Crystal, Space group, System, Theory, Calculated Eg [eV], experimental value
wurtzite SiGe, P63mc, "(10-10) surface, 6.8 Å film, hydrogen-capped", PBEsol, 0.97, "Si0.5Ge0.5 (alloy, amorphous): optical gap 1.45 eV (film, hydrogenated a-Si,Ge:H, about 50 at.% Ge, glow discharge, Tauc plot)"
Sr2CaPbO, P4/mmm, -, HSE06, 0.36, -
MgZn3O4, R3m, "(11-20) surface, 4.8 Å film", LDA, 1.78, "Mg0.25Zn0.75O (alloy, wurtzite, P63mc): band gap 3.8 eV (film, 300 K, optical absorption)"
thallium indium disulfide-II, R-3m, -, HSE06@PBE, 0.99, "TlInS2 (monoclinic layered, C2/c): band gap 2.23 eV (300 K, optical measurements)"